Task: estimate the r²SCAN result for CaRu₂H₆ (Pnma, orthorhombic).
Answer: ΔHf -0.3 eV per atom

Experimentally, Mo5Si3 (I4/mcm) has a formation enthalpy of -285 kJ/mol (298 K).
Q: What does r²SCAN give for tetragonal Mo₅Si₃?
A: The ΔHf is -0.4 eV per atom.

Q: What does r²SCAN+rVV10 give for Hf₃O₂S₄ (Pnnm, orthorhombic)?
A: The ΔHf is -2.4 eV per atom.

Task: estimate the r²SCAN+D4 result for Hf₄C₂NCl₂ (P3̄m1, trigonal).
Answer: ΔHf -1.6 eV per atom

Task: estimate the PBEsol result for Sc₃Zr₃FeInBi (P6̄, hexagonal).
Answer: ΔHf -0.4 eV per atom

Q: What does r²SCAN give for Mg₃Ga₂Al₂B₈ (P3̄m1, trigonal)?
A: The ΔHf is -0.1 eV per atom.

Q: What does r²SCAN give for half-Heusler LiInGe (F4̄3m, cubic)?
A: The ΔHf is -0.3 eV per atom.

Q: What does HSE06 give for AgTa₃O₈ (Ibam, orthorhombic)?
A: The ΔHf is -2.6 eV per atom.

Task: estimate the PBEsol result for LaTh₃C₂As₂ (R3̄m, rhombohedral).
Answer: ΔHf -0.8 eV per atom

Task: estimate the r²SCAN result for Pt₄Cu₃Ge (Im3̄m, cubic).
Answer: ΔHf -0.2 eV per atom

Q: What does r²SCAN+U give for Ba₃NiO₄ (R3̄, rhombohedral)?
A: The ΔHf is -2.4 eV per atom.

Task: estimate the r²SCAN result for InGaAl₂Bi₃As (Cm, monoclinic).
Answer: ΔHf -0.1 eV per atom

Task: estimate the PBEsol result for W₂Re₂CN (P6̄m2, hexagonal).
Answer: ΔHf -0.2 eV per atom

Q: What does r²SCAN give for NaLi2Ba4AgB4S12 (P21)?
A: The ΔHf is -1.4 eV per atom.

As measured, Na2W2O7 (Cmce) has a formation enthalpy of -2401 kJ/mol.
Q: What does r²SCAN give for Na₂W₂O₇ (P2₁, monoclinic)?
A: The ΔHf is -2.3 eV per atom.

Q: What does r²SCAN give for TeI₂ (Pnnm, orthorhombic)?
A: The ΔHf is 0.0 eV per atom.

Task: estimate the HSEsol result for Be₅Sb₂SiTe₄ (P4̄m2, tetragonal).
Answer: ΔHf -0.3 eV per atom

Q: What does r²SCAN give for LaScO3 (P42mc)?
A: The ΔHf is -3.8 eV per atom.

Task: estimate the r²SCAN result for LiAlSiAs₂ (R3m, rhombohedral).
Answer: ΔHf -0.4 eV per atom

Task: estimate the r²SCAN result for CaAlAsO₄ (Ccc2, orthorhombic).
Answer: ΔHf -2.6 eV per atom

Q: What does HSE06 give for CsTl₄Al₅Ge₅O₂₀ (P4̄, tetragonal)?
A: The ΔHf is -2.1 eV per atom.

Task: estimate the r²SCANh result for Ba2CuO3 (Immm).
Answer: ΔHf -2.2 eV per atom

Task: estimate the r²SCAN+D4 result for Ti2NbTe6 (P-31m).
Answer: ΔHf -0.7 eV per atom

Q: What does r²SCAN give for Pb₈Bi (I4/mmm, tetragonal)?
A: The ΔHf is 0.0 eV per atom.

Experimentally, MgTe (P63mc) has a formation enthalpy of -208 kJ/mol (powder, tabulated experimental enthalpy).
Q: What does HSEsol give for B1 MgTe?
A: The ΔHf is -1.0 eV per atom.

Q: What does r²SCAN+U give for TiVO₃ (C2/m, monoclinic)?
A: The ΔHf is -2.9 eV per atom.

Task: estimate the r²SCAN result for Hf₅Nb₂N₇ (P1̄, triclinic).
Answer: ΔHf -1.7 eV per atom

Task: estimate the r²SCAN result for PdPt2 (P63/mmc).
Answer: ΔHf 0.0 eV per atom

Task: estimate the r²SCAN+U result for RhTiTaO6 (P42nm).
Answer: ΔHf -2.6 eV per atom

Q: What does r²SCAN give for ZnMn₄Fe₃N₈ (P4̄m2, tetragonal)?
A: The ΔHf is -0.3 eV per atom.

Task: estimate the r²SCAN result for Sc3HgN (Pm-3m).
Answer: ΔHf -1.2 eV per atom

In experiments on MgMoO4 (C2/m), the formation enthalpy is -329.9 kcal/mol, or -2.384 eV/atom (298 K).
Task: estimate the r²SCAN+U result for MgMoO₄ (P2₁/m, monoclinic).
Answer: ΔHf -2.4 eV per atom